Calculated properties

Na4Ta3NbO12 (Im-3m) by HSE06@PBE → calculated energy gap 3.99 eV
Be2CdZnTe3Se (Cm), (010) surface, 6.2 Å film by HSE06@PBE → calculated energy gap 2.34 eV
C49 HfSi2 (Cmcm), (001) surface, 3.7 Å film by PW91 → calculated energy gap 0.00 eV [observed: bulk HfSi2 (Cmcm): band gap 0 eV (metallic, no gap)]
Te2GeO6(010) slab (#14), 6.9 Å thick film by HSE06@PBE → calculated energy gap 3.73 eV
V4Co2Ni2Si3Ge (#42) by BLYP → calculated energy gap 0.00 eV
NbSnSeS3 (#6), two-dimensional structure, 2-layer stack by rVV10 → calculated energy gap 0.00 eV
Ge2N2O(010) slab (#36), 11.6 Å thick film by PBE0@PBE → calculated energy gap 3.80 eV
Mg2AgCuAs2(001) slab (#115), 19.9 Å thick film by vdW-DF2 → calculated energy gap 0.00 eV
SrAg2Sn2 (I4/mmm) by vdW-DF2 → calculated energy gap 0.00 eV
InGaSeTe (Cm), sheet, 1 layer by LDA → calculated energy gap 1.31 eV
Ni2GeSi, (010)-oriented slab, thickness t ≈ 12 Å (ordered-cell indices) by PBE → calculated energy gap 0.00 eV
BN (Fmm2), sheet, 4 layers by HSE06@PBE → calculated energy gap 4.97 eV [observed: BN (hexagonal, P63/mmc): band gap 5.9 eV (monolayer, 298 K, approximate value)]
calcite-type LuBO3 by SCAN → calculated energy gap 5.84 eV
InTe (#187), two-dimensional structure, 3-layer stack by HSE06@PBE → calculated energy gap 1.14 eV [observed: InTe (P63/mmc): band gap 1.8 eV (film, 2 layers, scanning tunnelling spectroscopy)]
3R-MoS2 (R3m), sheet, 2 layers by HSE06@PBE → calculated energy gap 1.76 eV
HfTiN2Cl2 (#11), two-dimensional structure, 2-layer stack by rSCAN → calculated energy gap 1.43 eV